With GGA-PBE, we obtain for Sc3InN4 (C2/c) (remark: doubtful: it includes the strain energy of another functional's geometry) an energy relative to the C2/m order with 42% unlike pairs of -0.476 meV/atom. As measured, LiNbO3 (R-3c) at ambient pressure has a volume of 10.29 Å³/atom (diffraction). Calculations on paraelectric lithium niobate (R-3c, no. 167) (at 10 GPa) with GGA-PBEsol yield a volume of 10 Å³ per atom. Experimentally, CoO (NaCl type, Fm-3m) has an ordered moment of 3.8 μB (for Co, extrapolated to 0 K). Calculations on CoO (I-4m2) with SCAN yield a largest spin moment on one atom of 2.482 μB. With LDA, we obtain for MgScGe₂ (Amm2, no. 38) (biaxially strained by +0.8% in the (001) plane) a density of states within about 0.2 eV of the Fermi level of 0.457 states/eV per atom and a mean Fermi velocity of 4.158 10⁵ m/s. Calculations on Au₃Ag₂Sn (C2/m, no. 12) (in the Au₃In₂Sn lattice) with GGA-PBEsol yield a mean distance to the nearest neighbour of 2.746 Å and a mean distance from the Ag site to its 9 nearest neighbours of 2.974 Å. Calculations on RbLi₄La (P6/mmm, no. 191) (-3% uniaxial deformation along [0001]) with LDA yield a volume of 32 Å³ per atom. With MACE-MPA-0 (machine-learned potential), we obtain for BeZnO₂ (P3m1, no. 156) a volume of 10 Å³ per atom. With PBE+D3, we obtain for GaB₁₂C₂ (R-3m, no. 166) (+2.4% strain along the [0001] axis, no transverse cell relaxation) (remark: doubtful: the average over energy may be far from the value at the Fermi level itself, and can even change the other way) a density of states within about 0.4 eV of the Fermi level of 0.128 states/eV per atom. With GGA-PBEsol, we obtain for CrWN₂ (P-6m2, no. 187) (remark: not the ground state; doubtful) a volume of 9 Å³ per atom. Calculations on ordered YSc₀.₅In₀.₅N₂ (Pmmm, no. 47) (shear strain of +2.25% between the [100] and [010] directions) with GGA-PBE yield a mean distance to the nearest neighbour of 2.356 Å, a shortest distance from In to its first shell of neighbours of 2.378 Å and a longest distance from In to its first shell of neighbours of 2.471 Å. Calculations on HfPdGe (P4/nmm, no. 129) with r²SCAN yield a volume of 18 Å³ per atom. Calculations on AgLi₃H₈N₄ (I-4, no. 82) (biaxially strained by +1.5% in the (001) plane) with HSE06@PBE yield a computed band gap of 3.2 eV. With LDA, we obtain for tetragonal BaNi2As2 (I4/mmm) a density of states at the Fermi level of 0.744 states/eV per atom. Calculations on ordered ReS₁.₅Se₀.₅ (P3m1, no. 156) with PBE+D3(BJ) yield a volume of 17 Å³ per atom. With GGA-PBEsol, we obtain for lithium calcium silicate (P3₁21, no. 152) an electron effective mass of 0.62 electron masses. With r2SCAN+rVV10, we obtain for MoSeTe (P-6m2, no. 187) a volume of 23 Å³ per atom. With GGA-PBE, we obtain for La2YLuO6 (P3m1) (P3m1 order with 30% unlike pairs) a volume of 15 Å³ per atom. With optB88-vdW, we obtain for bismuth pentafluoride (P6₃/mmc, no. 194) an electron effective mass of 0.48 electron masses. With GGA-PBE, we obtain for Zr2NbV2Re (C2/m) a density of states within about 0.2 eV of the Fermi level of 1.121 states/eV per atom. With SCAN, we obtain for Mg₂Ag₃In₃ (P-6m2, no. 187) (biaxially strained by +2.4% in the (0001) plane) a computed band gap of 0.0 eV. With GGA-PBE, we obtain for ordered Ge₁.₅Si₁.₅N₄ (Imm2, no. 44) (-4.5% strain along the [100] axis, no transverse cell relaxation) a mean distance to the nearest neighbour of 1.840 Å, a shortest distance from Ge to its first shell of neighbours of 1.828 Å and a longest distance from Ge to its first shell of neighbours of 2.006 Å. With GGA-PBE, we obtain for MnFe (P4/mmm, no. 123) (in the MnGa lattice) a Drude plasma energy (along c) of 5.192 eV, a resistivity times mean free path, ρλ (mean over directions) of 6.739 10⁻¹⁶ Ω m² and a resistivity times mean free path, ρλ (in the basal plane) of 6.091 10⁻¹⁶ Ω m². With rVV10, we obtain for ordered In₀.₈Al₀.₂P (Imm2, no. 44) (remark: doubtful: it includes the strain energy of another functional's geometry) a formation energy of -0.3 eV per atom. Calculations on CdZn5S6 (P3m1) (-1.5% biaxial strain in the (0001) plane) with MACE-MPA-0 (machine-learned potential) yield an energy relative to the unstrained cell of 3.998 meV/atom and a mean in-plane stress, positive in tension of -2.064 GPa. Experiment gives unstrained Al2O3 (corundum (alpha), R-3c) an optical gap of 8.8 eV (300 K, optical spectroscopy). With HSE06@PBE, we obtain for α-Al2O3 (R-3c) (-2.4% biaxial strain in the (0001) plane) a computed band gap of 8.2 eV. As measured, unstrained HfGeO4 (I41/a) has a volume of 10.34 Å³/atom (diffraction). With LDA, we obtain for HfGeO4 (Cmmm) (+2% biaxial strain in the (001) plane) a volume of 11 Å³ per atom. With revPBE, we obtain for ordered Si₀.₅Ge₀.₅ (P6₃/mmc, no. 194) (remark: doubtful: it includes the strain energy of another functional's geometry) an energy relative to the P3m1 structure of 339.8 meV/atom. Measurements on CsI (CsCl type, Pm-3m) find an electron mass of 0.42 m_e (band mass, not polaron mass). With LAK, we obtain for CsI (Fm-3m) an electron effective mass of 0.35 electron masses. With rev-vdW-DF2, we obtain for ordered CuS₀.₅Se₀.₅ (P3m1, no. 156) a density of 5.368 g/cm³, a mean distance to the nearest neighbour of 2.291 Å, a lattice constant a of 3.874 Å, a lattice constant c of 17.00 Å and a mean distance from the Cu site to its first shell of neighbours of 2.414 Å. Calculations on ordered Mg₀.₂₅Zn₀.₇₅O (Pm, no. 6) with rigid-ion Morse (force field) yield a volume of 12 Å³ per atom. With GGA-PBEsol, we obtain for Cd₅Zn₂S₇ (R3m, no. 160) a volume of 23 Å³ per atom. With rev-vdW-DF2, we obtain for HfSeTe (P-6m2, no. 187) (in the MoSeTe lattice) a mean distance to the nearest neighbour of 2.753 Å and a mean distance from the Hf site to its 6 nearest neighbours of 2.753 Å.